DFT results

In the lab, LiO (P63/mmc) shows an optical gap of 3.0 eV (powder, 295 K, UV/Vis diffuse reflectance). We ran HSE06 hybrid DFT on LiO (lithium oxide) (C2/m, #12) and found that its calculated minimum vertical band gap is 5.151 eV.

We ran vdW-DF-cx on ScAgO2 (scandium silver oxide) (P6_3/mmc, #194) (-0.5% (0001) biaxial strain) and found that its cell volume per atom is 13.6 Å^3/atom.

In experiments on unstrained ZnSe (F-43m), the electronic permittivity is 5.7 and the refractive index is 2.44 (at 2000 nm, 298 K). When ZnSe (zinc selenide) (R3m, #160) (constrained to the ZnS lattice) is calculated with GGA-PBEsol, the minimum optical phonon frequency ω_min at the Γ point (imaginary modes negative) is 26.84 cm-1, the mean clamped-ion dielectric constant is 7.124, the long-wavelength index of refraction (isotropic average) is 2.669 and the linear birefringence (e-ray index minus o-ray index) is 0.022.

We ran HSEsol+SOC on La2Sn2Te (lanthanum tin telluride) (R-3m, #166) and found that its cell volume per atom is 31.1 Å^3/atom.